Relaxed structures from a DFT study of B on Mo's site in MoS2 (P63/mmc)

They can include metastable forms and reference structures, such as a clean host or a free molecule. Learned potentials proposed many of the starting structures, and made any amorphous part.

A periodic cell (BMo37S76, charge -2, atomic moments summing to 0.8 μB), relaxed in r2SCAN+rVV10:
114
Lattice="-11.1062 -8.2442 0 1.5866 -13.7404 0 -3.1732 -5.4962 12.4361" pbc="T T T"
S -6.374 -18.334 1.469
S -9.558 -18.197 1.455
S -4.749 -15.565 1.534
S -7.933 -15.522 1.497
S -9.519 -12.807 1.523
S -6.319 -12.835 1.53
S -11.143 -10.057 1.533
S -7.903 -10.119 1.502
S -4.747 -10.103 1.533
S -1.592 -10.113 1.536
S -9.433 -7.42 1.455
S -6.308 -7.358 1.494
S -3.175 -7.328 1.527
S -0.028 -7.28 1.504
S -4.765 -4.574 1.518
S -1.608 -4.559 1.53
S -1.544 -15.51 1.57
S -3.093 -12.817 1.574
S 0.586 -12.486 2.196
Mo -6.347 -20.194 2.986
Mo -7.971 -17.383 2.986
Mo -9.503 -9.24 3.042
Mo -0.063 -9.104 3.044
Mo -4.788 -17.419 3.056
Mo -6.347 -14.66 3.081
Mo -3.163 -14.653 3.108
Mo -9.531 -14.643 3.064
Mo -11.115 -11.907 3.083
Mo -7.91 -11.92 3.081
Mo -4.744 -11.926 3.1
Mo -6.34 -9.176 3.068
Mo -3.179 -9.16 3.086
Mo -4.766 -6.412 3.071
Mo -1.598 -6.388 3.082
Mo -3.191 -3.648 3.09
Mo 0.034 -14.67 3.182
Mo -1.582 -11.87 3.185
B -9.749 -20.286 3.928
S -8.073 -21.059 4.498
S -9.583 -18.447 4.499
S -6.418 -18.361 4.548
S -3.206 -18.321 4.624
S -11.114 -15.553 4.628
S -7.96 -15.605 4.606
S -4.774 -15.602 4.632
S -9.517 -12.827 4.628
S -6.342 -12.838 4.645
S -7.922 -10.087 4.631
S -4.764 -10.081 4.637
S -6.386 -7.332 4.603
S -3.187 -7.319 4.632
S -1.602 -4.57 4.638
S -1.602 -15.592 4.678
S -3.188 -12.832 4.684
S -11.07 -10.108 4.655
S -1.595 -10.026 4.657
S -0.059 -12.862 4.89
S -11.105 -22.905 7.773
S -9.516 -20.151 7.767
S -6.346 -20.151 7.762
S -11.103 -17.404 7.763
S -7.932 -17.406 7.76
S -4.759 -17.403 7.762
S -1.582 -17.401 7.767
S -12.691 -14.654 7.765
S -9.518 -14.655 7.762
S -6.344 -14.656 7.762
S -3.17 -14.655 7.768
S -11.106 -11.907 7.767
S -7.932 -11.906 7.762
S -4.757 -11.907 7.765
S -1.588 -11.905 7.772
S -9.518 -9.158 7.764
S -6.343 -9.158 7.762
S -3.17 -9.158 7.765
S -4.757 -6.41 7.762
Mo -9.517 -23.817 9.325
Mo -11.104 -21.069 9.323
Mo -7.929 -21.068 9.322
Mo -12.691 -18.319 9.323
Mo -9.517 -18.32 9.321
Mo -6.344 -18.321 9.32
Mo -3.17 -18.319 9.317
Mo -11.105 -15.572 9.32
Mo -7.931 -15.573 9.318
Mo -4.758 -15.572 9.321
Mo -1.586 -15.573 9.329
Mo -12.691 -12.824 9.326
Mo -9.518 -12.824 9.32
Mo -6.345 -12.824 9.319
Mo -3.173 -12.824 9.325
Mo -7.931 -10.075 9.318
Mo -4.758 -10.075 9.32
Mo -6.344 -7.325 9.319
Mo -3.171 -7.327 9.321
S -11.104 -22.899 10.884
S -7.928 -22.899 10.878
S -12.691 -20.151 10.88
S -9.516 -20.151 10.878
S -6.341 -20.15 10.879
S -11.103 -17.404 10.877
S -7.929 -17.403 10.876
S -4.754 -17.405 10.878
S -1.586 -17.405 10.883
S -12.691 -14.657 10.88
S -9.517 -14.656 10.875
S -6.345 -14.655 10.876
S -3.174 -14.656 10.883
S -11.103 -11.91 10.881
S -7.931 -11.906 10.874
S -4.761 -11.906 10.877
S -6.344 -9.157 10.875
S -3.172 -9.158 10.879
S -4.758 -6.407 10.878

A periodic cell (BMo17S36, atomic moments summing to 0.8 μB), relaxed in r2SCAN+rVV10 with forces of up to 0.15 eV/Å left:
54
Lattice="9.5196 0 0 4.7598 8.2442 0 0 0 12.4361" pbc="T T T"
S 1.678 0.782 1.449
S 3.128 3.6 1.487
S 9.483 3.757 1.491
S 4.72 6.331 1.533
S 7.918 6.377 1.516
S 11.148 6.457 1.538
S 4.876 0.881 1.551
S 6.371 3.588 1.573
S 8.412 1.139 2.006
Mo 3.161 1.728 2.981
Mo 11.022 4.571 3.024
Mo 4.716 4.481 3.08
Mo 7.923 4.593 3.112
Mo 6.295 7.23 3.059
Mo 9.517 7.298 3.079
Mo 6.363 1.807 3.177
Mo 12.715 7.233 3.174
B 9.281 0.893 3.643
S 1.409 0.908 4.5
S 4.696 0.872 4.635
S 3.066 3.556 4.555
S 9.463 3.715 4.613
S 7.893 6.433 4.639
S 6.323 3.632 4.672
S 4.763 6.256 4.679
S 11.07 6.337 4.651
S 7.884 0.785 4.85
S 3.174 1.844 7.796
S 6.346 1.845 7.795
S 9.525 1.848 7.795
S 4.758 4.588 7.8
S 7.936 4.595 7.793
S 11.108 4.592 7.795
S 6.346 7.34 7.797
S 9.522 7.34 7.796
S 12.698 7.331 7.801
Mo 4.765 0.931 9.35
Mo 7.941 0.931 9.344
Mo 6.353 3.68 9.35
Mo 7.938 6.428 9.35
Mo 1.592 0.931 9.352
Mo 3.176 3.678 9.354
Mo 9.524 3.682 9.35
Mo 4.766 6.425 9.355
Mo 11.112 6.427 9.352
S 3.176 1.841 10.906
S 6.354 1.842 10.902
S 9.519 1.845 10.903
S 4.763 4.588 10.906
S 7.935 4.593 10.902
S 11.105 4.594 10.907
S 6.348 7.341 10.904
S 9.522 7.342 10.904
S 12.695 7.345 10.906

A periodic cell (BMo17S36, charge +1), relaxed in HSE06 with forces of up to 0.12 eV/Å left:
54
Lattice="9.5196 0 0 4.7598 8.2442 0 0 0 12.4361" pbc="T T T"
S 1.647 0.828 1.467
S 4.861 0.931 1.543
S 3.146 3.649 1.456
S 6.356 3.623 1.508
S 9.479 3.778 1.47
S 4.728 6.439 1.502
S 7.956 6.426 1.472
S 11.164 6.5 1.533
S 8.547 1.268 2.231
Mo 3.153 1.789 2.964
Mo 4.731 4.564 3.014
Mo 7.904 4.607 2.999
Mo 11.058 4.588 2.959
Mo 6.353 7.287 2.991
Mo 9.532 7.337 3.047
Mo 6.341 1.875 3.145
Mo 12.721 7.301 3.13
B 9.283 1.688 3.969
S 1.446 0.898 4.501
S 3.096 3.625 4.486
S 9.441 3.55 4.497
S 4.69 0.919 4.587
S 6.302 3.701 4.59
S 4.763 6.36 4.584
S 7.928 6.413 4.56
S 11.073 6.353 4.588
S 7.832 0.853 4.859
S 3.18 1.836 7.797
S 6.347 1.84 7.801
S 9.526 1.837 7.795
S 4.765 4.582 7.801
S 7.938 4.585 7.798
S 11.112 4.58 7.795
S 6.352 7.328 7.798
S 9.523 7.331 7.798
S 12.703 7.325 7.8
Mo 1.595 0.923 9.33
Mo 4.768 0.924 9.332
Mo 7.943 0.924 9.325
Mo 3.181 3.67 9.334
Mo 6.357 3.672 9.334
Mo 9.528 3.672 9.331
Mo 4.77 6.42 9.336
Mo 7.942 6.419 9.334
Mo 11.115 6.418 9.33
S 3.175 1.832 10.864
S 6.356 1.834 10.863
S 9.522 1.835 10.86
S 4.764 4.584 10.865
S 7.941 4.584 10.865
S 11.109 4.586 10.862
S 6.353 7.337 10.865
S 9.527 7.332 10.861
S 12.695 7.335 10.861

A periodic cell (BMo17S36, net moment 1 μB), relaxed in HSE06:
54
Lattice="9.5196 0 0 4.7598 8.2442 0 0 0 12.4361" pbc="T T T"
S 1.653 0.828 1.483
S 4.869 0.928 1.542
S 3.129 3.643 1.462
S 6.346 3.633 1.519
S 9.475 3.775 1.481
S 4.728 6.427 1.518
S 7.945 6.422 1.486
S 11.166 6.503 1.537
S 8.574 1.29 2.237
Mo 3.16 1.775 2.969
Mo 4.714 4.553 3.025
Mo 7.885 4.608 3.02
Mo 11.048 4.597 2.969
Mo 6.342 7.271 3.019
Mo 9.53 7.335 3.046
Mo 6.354 1.868 3.143
Mo 12.724 7.315 3.141
B 9.301 1.706 3.97
S 1.451 0.901 4.505
S 3.081 3.615 4.494
S 9.441 3.556 4.506
S 4.704 0.915 4.589
S 6.298 3.703 4.594
S 4.766 6.352 4.593
S 7.929 6.414 4.571
S 11.074 6.364 4.591
S 7.855 0.867 4.864
S 3.178 1.836 7.788
S 6.346 1.84 7.79
S 9.528 1.837 7.787
S 4.762 4.582 7.791
S 7.938 4.585 7.788
S 11.112 4.582 7.788
S 6.352 7.33 7.789
S 9.524 7.331 7.788
S 12.7 7.325 7.79
Mo 1.595 0.922 9.323
Mo 4.768 0.923 9.323
Mo 7.942 0.923 9.315
Mo 3.18 3.67 9.326
Mo 6.355 3.672 9.324
Mo 9.527 3.671 9.323
Mo 4.769 6.418 9.326
Mo 7.942 6.419 9.324
Mo 11.115 6.418 9.323
S 3.177 1.831 10.859
S 6.356 1.833 10.855
S 9.521 1.833 10.854
S 4.765 4.583 10.858
S 7.94 4.583 10.857
S 11.108 4.585 10.858
S 6.352 7.334 10.858
S 9.527 7.332 10.857
S 12.697 7.337 10.855

A periodic cell (BMo17S36, charge -2, net moment 1 μB), relaxed in HSE06 with forces of up to 0.13 eV/Å left:
54
Lattice="9.5196 0 0 4.7598 8.2442 0 0 0 12.4361" pbc="T T T"
S 1.67 0.831 1.468
S 4.866 0.923 1.537
S 3.126 3.641 1.488
S 6.336 3.634 1.531
S 9.486 3.787 1.466
S 4.724 6.417 1.53
S 7.952 6.427 1.504
S 11.161 6.506 1.538
S 8.512 1.254 2.177
Mo 3.18 1.78 2.991
Mo 4.714 4.553 3.042
Mo 7.871 4.609 3.025
Mo 11.061 4.612 2.99
Mo 6.336 7.258 3.025
Mo 9.53 7.336 3.058
Mo 6.347 1.87 3.156
Mo 12.726 7.309 3.156
B 9.285 1.696 3.896
S 1.432 0.919 4.463
S 9.447 3.529 4.465
S 3.091 3.621 4.519
S 4.713 0.914 4.613
S 6.308 3.715 4.601
S 4.781 6.354 4.602
S 7.926 6.412 4.579
S 11.078 6.373 4.611
S 7.871 0.877 4.851
S 3.176 1.835 7.786
S 6.348 1.839 7.785
S 9.529 1.839 7.786
S 4.762 4.582 7.786
S 7.94 4.585 7.786
S 11.109 4.581 7.786
S 6.353 7.332 7.786
S 9.524 7.332 7.786
S 12.7 7.327 7.785
Mo 1.595 0.922 9.325
Mo 4.767 0.923 9.322
Mo 7.943 0.923 9.314
Mo 3.18 3.669 9.322
Mo 6.355 3.672 9.322
Mo 9.527 3.671 9.326
Mo 4.769 6.418 9.322
Mo 7.941 6.419 9.324
Mo 11.115 6.418 9.321
S 3.179 1.833 10.862
S 6.356 1.833 10.856
S 9.521 1.833 10.86
S 4.765 4.583 10.859
S 7.938 4.583 10.861
S 11.11 4.585 10.861
S 6.351 7.332 10.861
S 9.528 7.333 10.859
S 12.699 7.336 10.856

A periodic cell (BMo17S36, charge -3), relaxed in HSE06 with forces of up to 0.12 eV/Å left:
54
Lattice="9.5196 0 0 4.7598 8.2442 0 0 0 12.4361" pbc="T T T"
S 1.678 0.84 1.437
S 9.499 3.788 1.435
S 4.848 0.922 1.524
S 3.143 3.649 1.498
S 6.336 3.63 1.532
S 4.72 6.42 1.535
S 7.967 6.437 1.506
S 11.151 6.496 1.529
S 8.444 1.212 2.133
Mo 3.192 1.806 2.998
Mo 4.73 4.562 3.046
Mo 7.89 4.611 3.005
Mo 11.089 4.608 2.995
Mo 6.347 7.271 3.008
Mo 9.527 7.337 3.062
Mo 6.32 1.854 3.16
Mo 12.699 7.295 3.163
B 9.247 1.673 3.844
S 1.418 0.942 4.421
S 9.46 3.505 4.422
S 3.119 3.637 4.542
S 4.703 0.914 4.63
S 6.332 3.719 4.592
S 4.796 6.37 4.595
S 7.924 6.408 4.568
S 11.073 6.366 4.624
S 7.863 0.875 4.838
S 3.176 1.835 7.792
S 6.349 1.839 7.792
S 9.531 1.84 7.794
S 4.764 4.582 7.791
S 7.943 4.586 7.795
S 11.108 4.58 7.793
S 6.353 7.335 7.793
S 9.523 7.334 7.793
S 12.701 7.328 7.791
Mo 1.595 0.922 9.336
Mo 4.767 0.924 9.331
Mo 7.945 0.922 9.322
Mo 3.181 3.669 9.329
Mo 6.356 3.672 9.329
Mo 9.528 3.671 9.338
Mo 4.771 6.417 9.33
Mo 7.94 6.421 9.333
Mo 11.116 6.417 9.328
S 3.181 1.834 10.875
S 6.357 1.834 10.865
S 9.522 1.833 10.873
S 4.769 4.583 10.871
S 7.937 4.585 10.872
S 11.111 4.586 10.873
S 6.351 7.334 10.875
S 9.528 7.334 10.871
S 12.701 7.334 10.864

A periodic cell (BMo17S36, charge -1, net moment 2 μB), relaxed in HSE06:
54
Lattice="9.5196 0 0 4.7598 8.2442 0 0 0 12.4361" pbc="T T T"
S 1.662 0.837 1.469
S 4.846 0.924 1.541
S 6.349 3.628 1.532
S 3.15 3.655 1.485
S 9.488 3.775 1.469
S 4.725 6.434 1.534
S 7.964 6.43 1.497
S 11.151 6.487 1.539
S 8.498 1.245 2.192
Mo 3.168 1.81 2.996
Mo 4.733 4.565 3.041
Mo 7.908 4.61 3.01
Mo 11.081 4.587 2.995
Mo 6.362 7.292 3.008
Mo 9.528 7.334 3.059
Mo 6.326 1.849 3.16
Mo 12.689 7.3 3.16
B 9.262 1.682 3.918
S 1.429 0.924 4.475
S 9.449 3.523 4.477
S 3.117 3.636 4.532
S 4.691 0.913 4.614
S 6.327 3.71 4.593
S 4.788 6.376 4.591
S 7.926 6.411 4.57
S 11.063 6.353 4.615
S 7.842 0.861 4.862
S 3.177 1.836 7.785
S 6.348 1.84 7.786
S 9.529 1.838 7.785
S 4.764 4.583 7.786
S 7.94 4.585 7.785
S 11.111 4.582 7.785
S 6.353 7.332 7.785
S 9.524 7.332 7.785
S 12.701 7.326 7.787
Mo 1.595 0.922 9.322
Mo 4.768 0.924 9.32
Mo 7.943 0.923 9.313
Mo 3.181 3.67 9.321
Mo 6.356 3.672 9.321
Mo 9.528 3.671 9.323
Mo 4.77 6.419 9.322
Mo 7.942 6.419 9.321
Mo 11.115 6.418 9.32
S 3.179 1.834 10.857
S 6.357 1.834 10.854
S 9.522 1.833 10.855
S 4.766 4.583 10.856
S 7.939 4.583 10.857
S 11.111 4.585 10.856
S 6.353 7.333 10.857
S 9.527 7.333 10.855
S 12.699 7.337 10.853

A periodic cell (BMo17S36, charge -1), relaxed in HSE06 with forces of up to 0.12 eV/Å left:
54
Lattice="9.5196 0 0 4.7598 8.2442 0 0 0 12.4361" pbc="T T T"
S 1.668 0.816 1.495
S 4.888 0.929 1.548
S 3.111 3.633 1.47
S 6.328 3.642 1.525
S 9.472 3.792 1.493
S 4.726 6.408 1.523
S 7.938 6.417 1.498
S 11.176 6.519 1.546
S 8.564 1.285 2.221
Mo 3.17 1.751 2.974
Mo 4.696 4.543 3.036
Mo 7.853 4.606 3.037
Mo 11.031 4.617 2.974
Mo 6.325 7.245 3.036
Mo 9.533 7.336 3.05
Mo 6.373 1.89 3.15
Mo 12.754 7.32 3.149
B 9.314 1.712 3.95
S 1.454 0.896 4.498
S 3.06 3.602 4.493
S 9.437 3.559 4.501
S 4.723 0.915 4.594
S 6.286 3.715 4.608
S 4.771 6.337 4.609
S 7.929 6.414 4.58
S 11.084 6.38 4.594
S 7.885 0.885 4.865
S 3.177 1.835 7.782
S 6.347 1.84 7.782
S 9.529 1.838 7.782
S 4.761 4.581 7.784
S 7.939 4.584 7.782
S 11.111 4.582 7.782
S 6.352 7.331 7.782
S 9.524 7.332 7.782
S 12.699 7.325 7.783
Mo 1.595 0.921 9.318
Mo 4.767 0.923 9.318
Mo 7.942 0.923 9.309
Mo 3.179 3.669 9.32
Mo 6.355 3.671 9.318
Mo 9.527 3.671 9.319
Mo 4.769 6.418 9.319
Mo 7.941 6.419 9.319
Mo 11.114 6.418 9.318
S 12.698 7.337 10.85
S 3.178 1.831 10.855
S 6.356 1.833 10.85
S 9.521 1.833 10.852
S 4.764 4.583 10.853
S 7.938 4.583 10.853
S 11.108 4.585 10.854
S 6.351 7.332 10.854
S 9.527 7.333 10.853

A periodic cell (BMo17S36, net moment 3 μB), relaxed in HSE06:
54
Lattice="9.5196 0 0 4.7598 8.2442 0 0 0 12.4361" pbc="T T T"
S 1.69 0.832 1.466
S 4.861 0.915 1.539
S 3.139 3.645 1.494
S 9.498 3.805 1.463
S 7.975 6.44 1.491
S 11.155 6.504 1.54
S 6.35 3.622 1.55
S 4.722 6.433 1.552
S 8.464 1.223 2.162
Mo 3.19 1.786 3
Mo 7.905 4.632 3.009
Mo 11.075 4.614 2.998
Mo 6.374 7.276 3.008
Mo 4.725 4.557 3.056
Mo 9.531 7.335 3.069
Mo 6.314 1.828 3.182
Mo 12.671 7.3 3.182
B 9.243 1.674 3.912
S 1.426 0.927 4.472
S 9.451 3.523 4.475
S 3.101 3.624 4.529
S 4.688 0.9 4.64
S 6.333 3.708 4.602
S 4.79 6.375 4.602
S 7.929 6.413 4.587
S 11.055 6.355 4.639
S 7.838 0.859 4.875
S 3.176 1.835 7.795
S 6.346 1.839 7.795
S 9.528 1.838 7.794
S 4.763 4.583 7.795
S 7.939 4.584 7.794
S 11.11 4.581 7.794
S 6.351 7.332 7.795
S 9.524 7.332 7.795
S 12.699 7.325 7.796
Mo 1.595 0.923 9.331
Mo 4.768 0.924 9.329
Mo 7.942 0.923 9.321
Mo 3.181 3.671 9.329
Mo 6.356 3.672 9.328
Mo 9.528 3.671 9.331
Mo 4.769 6.419 9.329
Mo 7.941 6.419 9.329
Mo 11.115 6.418 9.328
S 3.178 1.834 10.864
S 6.356 1.833 10.86
S 9.52 1.833 10.862
S 4.766 4.584 10.862
S 7.937 4.584 10.863
S 11.11 4.585 10.863
S 6.351 7.331 10.863
S 9.526 7.332 10.86
S 12.698 7.336 10.86

A periodic cell (BMo17S36, net moment 1 μB), relaxed in HSE06 with forces of up to 0.25 eV/Å left:
54
Lattice="9.5196 0 0 4.7598 8.2442 0 0 0 12.4361" pbc="T T T"
S 1.669 0.816 1.485
S 3.136 3.647 1.474
S 6.34 3.633 1.53
S 9.477 3.796 1.482
S 4.726 6.42 1.53
S 7.95 6.424 1.494
S 4.871 0.927 1.56
S 11.167 6.505 1.554
S 8.53 1.262 2.215
Mo 3.158 1.776 2.978
Mo 4.72 4.554 3.041
Mo 7.887 4.61 3.024
Mo 11.048 4.595 2.977
Mo 6.345 7.269 3.024
Mo 9.528 7.333 3.06
Mo 6.352 1.87 3.158
Mo 12.726 7.309 3.157
B 9.281 1.693 3.958
S 1.444 0.899 4.502
S 3.085 3.616 4.504
S 9.438 3.551 4.504
S 4.699 0.914 4.598
S 6.306 3.707 4.609
S 4.776 6.353 4.609
S 7.927 6.41 4.579
S 11.071 6.359 4.602
S 7.856 0.867 4.877
S 3.177 1.836 7.794
S 6.345 1.839 7.795
S 9.527 1.838 7.794
S 4.761 4.582 7.796
S 7.938 4.584 7.794
S 11.111 4.581 7.794
S 6.351 7.331 7.795
S 9.523 7.331 7.794
S 12.699 7.325 7.796
Mo 1.594 0.922 9.329
Mo 4.767 0.923 9.329
Mo 7.941 0.923 9.321
Mo 3.179 3.669 9.332
Mo 6.355 3.672 9.329
Mo 9.527 3.671 9.329
Mo 4.768 6.418 9.331
Mo 7.941 6.419 9.33
Mo 11.114 6.418 9.329
S 3.177 1.832 10.865
S 6.355 1.833 10.86
S 9.52 1.833 10.861
S 4.764 4.583 10.863
S 7.938 4.583 10.863
S 11.107 4.585 10.864
S 6.351 7.333 10.863
S 9.526 7.332 10.862
S 12.696 7.337 10.86

A periodic cell (BMo17S36, charge +1), relaxed in DD-RSH-CAM with forces of up to 0.16 eV/Å left:
54
Lattice="9.5196 0 0 4.7598 8.2442 0 0 0 12.4361" pbc="T T T"
S 1.639 0.827 1.463
S 4.86 0.932 1.543
S 3.149 3.65 1.456
S 6.353 3.626 1.506
S 9.475 3.775 1.466
S 4.729 6.434 1.5
S 7.955 6.427 1.471
S 11.163 6.497 1.53
S 8.553 1.27 2.234
Mo 3.151 1.795 2.961
Mo 4.73 4.563 3.014
Mo 7.898 4.605 2.999
Mo 11.061 4.585 2.957
Mo 6.347 7.28 2.99
Mo 9.532 7.336 3.041
Mo 6.343 1.879 3.144
Mo 12.725 7.302 3.123
B 9.284 1.69 3.97
S 1.449 0.897 4.491
S 3.098 3.627 4.485
S 9.443 3.554 4.486
S 4.691 0.919 4.579
S 6.302 3.706 4.59
S 4.766 6.358 4.582
S 7.931 6.415 4.555
S 11.075 6.354 4.581
S 7.83 0.852 4.856
S 3.18 1.836 7.802
S 6.348 1.839 7.805
S 9.525 1.837 7.799
S 4.765 4.581 7.806
S 7.939 4.585 7.802
S 11.112 4.579 7.8
S 6.352 7.327 7.803
S 9.522 7.33 7.803
S 12.703 7.326 7.803
Mo 1.596 0.922 9.332
Mo 4.769 0.924 9.335
Mo 7.943 0.924 9.328
Mo 3.181 3.671 9.338
Mo 6.357 3.673 9.337
Mo 9.528 3.672 9.334
Mo 4.771 6.42 9.34
Mo 7.942 6.419 9.339
Mo 11.116 6.418 9.332
S 3.174 1.831 10.866
S 6.354 1.835 10.863
S 9.523 1.835 10.86
S 4.763 4.584 10.866
S 7.94 4.584 10.867
S 11.108 4.586 10.864
S 6.352 7.338 10.867
S 9.527 7.331 10.863
S 12.694 7.334 10.86

A periodic cell (BMo17S36, net moment 1 μB), relaxed in DD-RSH-CAM:
54
Lattice="9.5196 0 0 4.7598 8.2442 0 0 0 12.4361" pbc="T T T"
S 1.651 0.828 1.48
S 4.869 0.929 1.543
S 3.13 3.644 1.461
S 6.345 3.634 1.52
S 9.474 3.775 1.478
S 4.728 6.426 1.518
S 7.944 6.422 1.487
S 11.166 6.503 1.537
S 8.575 1.29 2.238
Mo 3.158 1.778 2.969
Mo 4.714 4.553 3.026
Mo 7.885 4.606 3.019
Mo 11.049 4.594 2.968
Mo 6.341 7.273 3.018
Mo 9.53 7.334 3.045
Mo 6.355 1.868 3.142
Mo 12.723 7.315 3.14
B 9.301 1.706 3.971
S 1.452 0.901 4.505
S 3.082 3.615 4.494
S 9.442 3.557 4.507
S 4.704 0.915 4.587
S 6.298 3.703 4.593
S 4.766 6.352 4.592
S 7.929 6.414 4.569
S 11.074 6.364 4.59
S 7.855 0.867 4.865
S 3.178 1.836 7.789
S 6.346 1.84 7.79
S 9.527 1.837 7.788
S 4.762 4.582 7.792
S 7.938 4.585 7.789
S 11.112 4.581 7.789
S 6.352 7.33 7.79
S 9.524 7.331 7.789
S 12.7 7.325 7.791
Mo 1.595 0.922 9.323
Mo 4.768 0.923 9.324
Mo 7.942 0.923 9.315
Mo 3.18 3.67 9.326
Mo 6.355 3.672 9.325
Mo 9.527 3.671 9.323
Mo 4.769 6.419 9.326
Mo 7.942 6.419 9.325
Mo 11.115 6.418 9.323
S 3.177 1.831 10.859
S 6.356 1.833 10.855
S 9.521 1.833 10.854
S 4.764 4.583 10.858
S 7.939 4.583 10.857
S 11.107 4.585 10.857
S 6.352 7.334 10.858
S 9.527 7.332 10.857
S 12.697 7.336 10.854

A periodic cell (BMo17S36, charge -1), relaxed in DD-RSH-CAM:
54
Lattice="9.5196 0 0 4.7598 8.2442 0 0 0 12.4361" pbc="T T T"
S 1.652 0.822 1.49
S 4.885 0.931 1.544
S 3.11 3.632 1.464
S 6.331 3.643 1.518
S 9.467 3.774 1.491
S 4.728 6.41 1.516
S 7.934 6.416 1.495
S 11.177 6.514 1.542
S 8.592 1.302 2.233
Mo 3.164 1.757 2.969
Mo 4.694 4.542 3.028
Mo 7.851 4.603 3.036
Mo 11.034 4.607 2.97
Mo 6.32 7.245 3.035
Mo 9.531 7.335 3.042
Mo 6.377 1.892 3.14
Mo 12.758 7.323 3.139
B 9.323 1.72 3.959
S 1.457 0.895 4.501
S 3.062 3.603 4.49
S 9.438 3.564 4.505
S 4.725 0.917 4.582
S 6.282 3.712 4.6
S 4.764 6.334 4.601
S 7.929 6.415 4.577
S 11.088 6.381 4.582
S 7.882 0.882 4.858
S 3.177 1.835 7.786
S 6.346 1.839 7.787
S 9.528 1.838 7.785
S 4.76 4.581 7.789
S 7.938 4.585 7.787
S 11.111 4.582 7.787
S 6.352 7.33 7.787
S 9.524 7.331 7.787
S 12.699 7.325 7.787
Mo 1.595 0.921 9.322
Mo 4.768 0.923 9.322
Mo 7.942 0.923 9.312
Mo 3.179 3.669 9.325
Mo 6.355 3.671 9.322
Mo 9.527 3.671 9.322
Mo 4.769 6.418 9.323
Mo 7.942 6.419 9.324
Mo 11.114 6.419 9.322
S 3.177 1.83 10.859
S 6.356 1.833 10.854
S 9.52 1.832 10.854
S 4.764 4.582 10.857
S 7.938 4.582 10.857
S 11.107 4.585 10.858
S 6.351 7.333 10.858
S 9.527 7.333 10.857
S 12.697 7.337 10.854

A periodic cell (BMo17S36, charge -2, net moment 1 μB), relaxed in DD-RSH-CAM with forces of up to 0.19 eV/Å left:
54
Lattice="9.5196 0 0 4.7598 8.2442 0 0 0 12.4361" pbc="T T T"
S 1.66 0.833 1.469
S 4.862 0.925 1.536
S 3.128 3.642 1.49
S 6.336 3.634 1.53
S 9.482 3.778 1.466
S 4.724 6.417 1.529
S 7.952 6.428 1.502
S 11.159 6.502 1.538
S 8.52 1.258 2.178
Mo 3.179 1.782 2.991
Mo 4.717 4.555 3.04
Mo 7.875 4.611 3.023
Mo 11.062 4.608 2.99
Mo 6.339 7.259 3.024
Mo 9.527 7.335 3.055
Mo 6.347 1.869 3.151
Mo 12.724 7.309 3.151
B 9.283 1.694 3.9
S 1.435 0.92 4.457
S 9.449 3.53 4.46
S 3.098 3.625 4.519
S 4.715 0.916 4.611
S 6.309 3.715 4.598
S 4.781 6.355 4.6
S 7.926 6.412 4.577
S 11.08 6.373 4.607
S 7.864 0.872 4.846
S 3.177 1.835 7.787
S 6.348 1.839 7.785
S 9.529 1.839 7.786
S 4.762 4.582 7.788
S 7.941 4.585 7.789
S 11.11 4.581 7.788
S 6.353 7.332 7.788
S 9.523 7.332 7.787
S 12.701 7.327 7.785
Mo 1.595 0.922 9.326
Mo 4.767 0.924 9.323
Mo 7.943 0.922 9.314
Mo 3.18 3.668 9.325
Mo 6.355 3.672 9.323
Mo 9.527 3.671 9.328
Mo 4.77 6.418 9.324
Mo 7.941 6.42 9.327
Mo 11.115 6.418 9.322
S 3.179 1.832 10.866
S 6.355 1.833 10.856
S 9.521 1.833 10.861
S 4.766 4.583 10.862
S 7.938 4.583 10.864
S 11.109 4.585 10.864
S 6.351 7.335 10.866
S 9.529 7.334 10.863
S 12.698 7.335 10.856

A periodic cell (BMo17S36, charge -3), relaxed in DD-RSH-CAM with forces of up to 0.13 eV/Å left:
54
Lattice="9.5196 0 0 4.7598 8.2442 0 0 0 12.4361" pbc="T T T"
S 1.677 0.84 1.436
S 9.498 3.788 1.434
S 4.849 0.922 1.524
S 3.142 3.648 1.499
S 6.336 3.629 1.534
S 4.72 6.421 1.537
S 7.967 6.437 1.506
S 11.151 6.497 1.529
S 8.447 1.214 2.133
Mo 3.192 1.804 2.997
Mo 4.729 4.562 3.046
Mo 7.892 4.611 3.004
Mo 11.086 4.609 2.995
Mo 6.347 7.272 3.008
Mo 9.527 7.337 3.062
Mo 6.321 1.853 3.16
Mo 12.698 7.296 3.163
B 9.248 1.674 3.845
S 1.419 0.941 4.421
S 9.461 3.507 4.423
S 3.118 3.636 4.539
S 4.704 0.914 4.63
S 6.332 3.719 4.59
S 4.795 6.37 4.594
S 7.924 6.408 4.567
S 11.073 6.366 4.624
S 7.864 0.875 4.839
S 3.177 1.835 7.792
S 6.349 1.839 7.792
S 9.53 1.839 7.794
S 4.764 4.582 7.791
S 7.944 4.586 7.795
S 11.108 4.58 7.793
S 6.353 7.335 7.793
S 9.523 7.334 7.794
S 12.701 7.327 7.791
Mo 1.595 0.922 9.336
Mo 4.766 0.925 9.331
Mo 7.945 0.922 9.322
Mo 3.182 3.668 9.328
Mo 6.355 3.673 9.328
Mo 9.528 3.671 9.339
Mo 4.771 6.417 9.33
Mo 7.939 6.422 9.333
Mo 11.116 6.417 9.328
S 3.181 1.833 10.875
S 6.357 1.834 10.864
S 9.521 1.832 10.872
S 4.769 4.582 10.871
S 7.937 4.585 10.872
S 11.111 4.586 10.873
S 6.35 7.334 10.875
S 9.528 7.334 10.871
S 12.701 7.333 10.864
